Benchmark for LiOH·H2O (C2/m)

Formation energy. Calculations give -1.492 eV/atom with PBEsol+D3, -1.406 eV/atom with SevenNet-0+D3(BJ) (machine-learned potential), -1.353 eV/atom with RPA@r2SCAN, -1.383 eV/atom with r2SCAN+D4, -1.388 eV/atom with r2SCAN+rVV10, -1.379 eV/atom with rVV10, -1.506 eV/atom with MACE-MPA-0+D3(BJ) (machine-learned potential), -1.347 eV/atom with rev-vdW-DF2, -1.344 eV/atom with HSE, -1.361 eV/atom with r²SCAN, -1.385 eV/atom with HSE06+D3, -1.414 eV/atom with r2SCAN+D3(BJ) and -1.349 eV/atom with optB86b-vdW. In the lab it is -188.77 kcal/mol for LiOH(H2O), or -1.3643 eV/atom (formation enthalpy, single crystal, 298 K), -788 kJ/mol for LiOH(H2O), or -1.36 eV/atom (formation enthalpy), -788.3 kJ/mol for LiOH(H2O), or -1.362 eV/atom (formation enthalpy, 298 K) and -790.5 kJ/mol for LiOH(H2O), or -1.365 eV/atom (formation enthalpy, 298 K).

Volume. Calculations give 6.943 Å³/atom with PBEsol+D3, 7.603 Å³/atom with rVV10, 7.537 Å³/atom with rev-vdW-DF2, 6.735 Å³/atom with LDA, 7.769 Å³/atom with MACE-MPA-0+D3(BJ) (machine-learned potential), 7.67 Å³/atom with HSE, 7.27 Å³/atom with HSE06+D3, 7.38 Å³/atom with r2SCAN+D4, 7.48 Å³/atom with r²SCAN, 7.58 Å³/atom with optB86b-vdW, 7.146 Å³/atom with r2SCAN+D3(BJ), 7.422 Å³/atom with SevenNet-0+D3(BJ) (machine-learned potential), 7.32 Å³/atom with r2SCAN+rVV10 and 7.403 Å³/atom with PET-OMat-S+D3(BJ) (machine-learned potential). Experiment gives 7.59 Å³/atom (diffraction).

Density. Calculations give 1.55 g/cm³ with r²SCAN, 1.57 g/cm³ with r2SCAN+D4, 1.59 g/cm³ with r2SCAN+rVV10, 1.52 g/cm³ with rev-vdW-DF2, 1.597 g/cm³ with HSE06+D3, 1.51 g/cm³ with HSE and 1.53 g/cm³ with optB86b-vdW. In the lab it is 1.51 g/cm³ (293 K).

Highest zone-center phonon (calculated without LO-TO splitting). Calculations give 3723 cm⁻¹ with r2SCAN+rVV10. Measurements give 3570 cm⁻¹ (diffuse-reflectance infrared spectroscopy).